Calculated properties

NbPtIn [F-43m] | HSE06 | theoretical band gap: 1.02 eV
MgZr2Br6 [P-3m1] | HSE06 | theoretical band gap: 1.37 eV
Mg(BF4)2 [P-3m1] | HSE06 | theoretical band gap: 10.46 eV
BeCO3 [P3121] | an optimally tuned hybrid | theoretical band gap: 10.31 eV
SrF2 [Pnma] | HSE06 | theoretical band gap: 9.31 eV
silver tetrathiophosphate [Pmn2<sub>1</sub>] | r2SCAN | theoretical band gap: 1.52 eV; vs expt.: optical gap = 2.43 eV (at room temperature, by diffuse reflectance)
RbLaOsO<sub>4</sub> [P4/nmm] | r2SCAN | theoretical band gap: 0.00 eV
Os<sub>3</sub>Al<sub>4</sub>Ge<sub>2</sub> [P4/mmm] | r2SCAN | theoretical band gap: 0.00 eV